With GW (G0W0 from PBEsol), we obtain for rock salt NaCl (P = 8 GPa) a calculated smallest direct gap of 8.869 eV. Experiment gives NaCl (rock-salt, Fm-3m) at ambient pressure a band gap of 8.5 eV (approximate).
With HSE06@PBE, we obtain for LaSBr (P4/nmm, tetragonal) a calculated smallest direct gap of 1.993 eV.
With GGA-PBEsol, we obtain for rock salt BaSe (-0.5% isotropic strain within the (001) plane) a calculated smallest direct gap of 1.997 eV. When unstrained BaSe (NaCl type, Fm-3m) is measured, the smallest direct gap is 3.66 eV (single crystal, 2 K, direct gap at X point).
With revPBE, we obtain for C (Fd3̄m, cubic) (+1% isotropic strain within the (001) plane) a calculated smallest direct gap of 5.353 eV. In the lab, unstrained C (diamond, Fd-3m) shows a smallest direct gap of 7.3 eV.
Calculations on GaAl₂BN₄ (I4̄2m, tetragonal) with rVV10 yield a calculated smallest direct gap of 3.224 eV.
Calculations on cubic BAs (F4̄3m, cubic) with GW (G0W0 from PBE) yield a calculated smallest direct gap of 4.116 eV. In experiments on it, the smallest direct gap is 4.12 eV (zinc blende, 300 K, spectroscopic ellipsometry).
With GGA-PBEsol, we obtain for rock salt MgO ([001], [110] shear strain component = +1.5%) a calculated smallest direct gap of 4.575 eV. In experiments on unstrained MgO (Fm-3m), the band gap is 7.8 eV (direct).
With GGA-PBE, we obtain for cubic ZnS a calculated smallest direct gap of 2.012 eV. In experiments on it, the band gap is 3.54 eV (β, 300 K).
With GGA-PBEsol, we obtain for wurtzite ZnTe (+1.6% [0001] uniaxial strain) a calculated smallest direct gap of 1.198 eV. As measured, ZnTe (P63mc) has a band gap of 2.3 eV (nanostructure, micro-photoluminescence of single nanowires at room temperature).
Calculations on zinc-blende SiGe (F-43m) (-1% biaxial strain in the (001) plane) with HSE06 hybrid DFT yield a calculated smallest direct gap of 2.733 eV.
With GW (G0W0 from PBE), we obtain for rock salt CaO (Fm3̄m, cubic) (P = 20 GPa) a calculated smallest direct gap of 6.200 eV. Measurements on CaO (NaCl structure, Fm-3m) at ambient pressure find a smallest direct gap of 6.88 eV (2 K, at X).
With HSEsol, we obtain for TiSi₂C₃ (I4̄m2, tetragonal) (+2% isotropic strain within the (001) plane) a calculated smallest direct gap of 1.661 eV.
Calculations on Cs₂AgAsBr₆ (Fm3̄m, cubic) with HSE06 hybrid DFT yield a calculated smallest direct gap of 2.639 eV.
With GW (G0W0 from PBE), we obtain for SrAlSiH (P3m1, trigonal) a calculated smallest direct gap of 1.642 eV.
With GGA-PBEsol, we obtain for B3 ZnO (-3% [111] uniaxial strain) a calculated smallest direct gap of 0.589 eV. Experiment gives unstrained ZnO (zinc blende, F-43m) a band gap of 3.27 eV.
With GW (G0W0 from PBE), we obtain for T2-MgAl₂C₂ (-3% [112̄0] uniaxial strain) a calculated smallest direct gap of 3.530 eV.